Calculated properties

Compound & Method & Splitting between the lowest and next conduction bands at the conduction band minimum [eV] & Smallest separation ΔE$_{min}$ to the next band for near-edge hole states [eV] & Hole effective mass in the lightest direction [m₀] & m$_{h}$* along the heaviest direction [m₀] & Depth of the highest opposite-spin valence state below the valence band maximum [eV] & Energy separation to the next band at the valence band maximum [eV] & experiment \\
\hline
2H delafossite copper(I) aluminate & r2SCAN+rVV10 & 1.59 & 0.00 & 2.68 & 6.93 & 0.00 & 0.00 & CuAlO2 (delafossite 3R, R-3m): hole mass 0.9 m_e (single crystal, in the basal plane, 300 K, ARPES) \\